DFT results

trigonal ordered Ge0.75Si0.25O2 [P3_221, No. 154], Si on the Ge site (SiGe), 6c site at fractional coordinates (0.23, 0.73, 0.01), growth optimized for forming this defect; r²SCAN with HSE06 band edges (remark: Its formation energy is below zero at every Fermi level, so either the crystal takes up this defect in bulk, or a competing phase that would limit it isn't listed); formation energy in the 0 charge state with the Fermi level at the valence band maximum -0.27 eV
low-temperature monoclinic BiPO4, O monovacancy (VO), 4e site (0.41, 0.2, 0.12); HSE06 hybrid DFT (remark: further charges may be stable); (2+/0) thermodynamic transition level above the valence band edge 3.32 eV; (2+/0) thermodynamic transition level below the conduction band edge 2.01 eV
alpha-quartz SiO2 [P3_221, No. 154], C–Sn complex (CSi–SnSi); r2SCAN meta-GGA (remark: the host may rearrange around C_Si–Sn_Si(-1)); (0/1-) thermodynamic transition level above the valence band edge 4.82 eV
tetragonal WOBr4 [I4, No. 79], Br on the O site (BrO), atomic chemical potentials pinned by the products of host decomposition; r²SCAN+rVV10 with HSE06 band edges; formation energy in the +1 charge state with the Fermi level at the valence band maximum 0.03 eV; formation energy in the 0 charge state with the Fermi level at the valence band maximum 1.55 eV; formation energy in the -1 charge state with the Fermi level at the valence band maximum 3.98 eV
AlZr3N2 [P63/mmc]; r2SCAN meta-GGA; minimum Zr–N interatomic distance 2.28 Å; minimum Al–Zr interatomic distance 2.97 Å
double perovskite Ca2MgWO6, vanadium on the Mg site; r²SCAN with HSE06 band edges (remark: further charges may be stable); number of unpaired spins in charge state +3 0.00; number of unpaired spins in charge state +2 1; number of unpaired spins in charge state +1 2; number of unpaired spins in charge state 0 3
zinc-blende GaAs [F-43m], Se on As's site next to a vacancy of As; HSE06 hybrid DFT (remark: the host may rearrange around Se_As–v_As(0); Se_As–v_As can rearrange into a lower defect); metastable (1+/0) thermodynamic transition level above the valence band edge 0.36 eV; metastable (1+/0) thermodynamic transition level below the conduction band edge 0.99 eV; metastable (0/1-) thermodynamic transition level above the valence band edge 1.31 eV; metastable (0/1-) thermodynamic transition level below the conduction band edge 0.04 eV
tetragonal NiPt3(112) surface [I4/mmm, No. 139], top layer NiPt3, then NiPt3; r2SCAN meta-GGA; directionally averaged tensile surface stress 3.5 N/m
orthorhombic MgAl2O4 [Cmcm, No. 63], Al on the Mg site (AlMg), at the defect's most favorable μ limit; r²SCAN with HSE06 band edges; formation energy with the Fermi level at midgap 0.36 eV
Rb2GeS3 [C2/m], Ge vacancy, in the growth that favours it most; r²SCAN+rVV10 with HSE06 band edges; formation energy in the +2 charge state with the Fermi level at the valence band maximum -0.59 eV; formation energy in the +1 charge state with the Fermi level at the valence band maximum -0.16 eV; formation energy in the 0 charge state with the Fermi level at the valence band maximum 0.67 eV; formation energy in the -1 charge state with the Fermi level at the valence band maximum 3.57 eV; formation energy in the -2 charge state with the Fermi level at the valence band maximum 6.15 eV; formation energy in the -3 charge state with the Fermi level at the valence band maximum 10.51 eV
C15 HfW2 [Fd-3m], (111) surface, ending in half a plane of W over Hf; r2SCAN meta-GGA; displacement of surface tungsten atoms away from the middle of the slab -0.23 Å
orthorhombic PtSiSb [Pbca, No. 61], Ge on the Sb site (GeSb); r²SCAN with HSE06 band edges; (0/1-) thermodynamic transition level above the valence band edge 0.00 eV; (0/1-) thermodynamic transition level below the conduction band edge 0.38 eV
CaSe2O5 [Pbca], Ca vacancy; HSE06 hybrid DFT; (0/2-) thermodynamic transition level above the valence band edge 1.44 eV; (0/2-) thermodynamic transition level below the conduction band edge 3.46 eV
trigonal Sm2O2Se(01-11) surface [P-3m1, No. 164], top layer O, then Sm; r2SCAN meta-GGA; E_surf 0.69 J/m^2
hexagonal Ca3SbBO3 [P6_3/mmc, No. 194], N on the O site (NO); r²SCAN with HSE06 band edges (remark: further charges may be stable); number of unpaired spins in charge state 0 1; number of unpaired spins in charge state -1 0.00
CaZnSi2O6 clinopyroxene, Zn on the Ca site (ZnCa), at the defect's most favorable μ limit; r²SCAN with HSE06 band edges; formation energy with the Fermi level at midgap 0.44 eV
C28H16Cu2FeN12 [P-1], S on N's site, site 2i at 0.2 0.79 0.02; r²SCAN+rVV10 with HSE06 band edges; ZPL of the conduction-band-to-defect transition (initial charge state +1) 1.76 eV; relaxation energy for electron capture in charge state +1 0.26 eV; average vibrational quantum for electron capture by a centre of charge +1 44 meV; configuration-coordinate crossing-point barrier for electron capture by the +1 charge state 2.16 eV; vertical emission energy for radiative electron capture by the +1 state 1.50 eV; emission FWHM at 300 K for electron capture in charge state +1 0.30 eV
orthorhombic Zn2SnSiN4 [Pmn2_1, No. 31], Al on the Sn site (AlSn), atomic chemical potentials pinned by the products of host decomposition; r²SCAN with HSE06 band edges (remark: further charges may be stable); formation energy with the Fermi level at midgap 0.85 eV
monoclinic AgGaTeSe [Cc, No. 9]; r²SCAN+rVV10; volume 27.2 A^3/atom
orthorhombic ordered Ba0.75Ca0.25O(010) surface [Amm2, No. 38], top layer half a layer of Ba, then O, from the bulk band edges; r2SCAN meta-GGA; IP 2.77 eV
Ti0.641Zr0.359S2 [P-3m1, No. 164], disordered solid solution; HSE06 hybrid DFT; conduction band edge near k = (0, 0.35, 0.33) relative to the VBM 1.23 eV
cubic ordered Cd0.25Zn0.75S [P-43m, No. 215], S monovacancy (VS); r²SCAN with HSE06 band edges (remark: further charges may be stable); (2+/0) thermodynamic transition level above the valence band edge 1.45 eV; (2+/0) thermodynamic transition level below the conduction band edge 1.49 eV; (0/2-) thermodynamic transition level above the valence band edge 2.89 eV; (0/2-) thermodynamic transition level below the conduction band edge 0.05 eV
thortveitite-type Lu2Si2O7; r2SCAN meta-GGA; volume 12.5 A^3/atom; vs experiment: volume = 12.51 Å³/atom (293 K, diffraction)
SiGe, N migration by the interstitial mechanism, ordered zinc-blende, charge -1; CCSD(T) embedded in RPA+ (remark: The program warned of gap_may_close; The region's orbitals weren't clearly set apart from the rest in both structures, so the two regions may not be alike; The program warned of embedding_orbital_count_uncertain and gap_may_close); migration energy barrier for 3D percolation 1.12 eV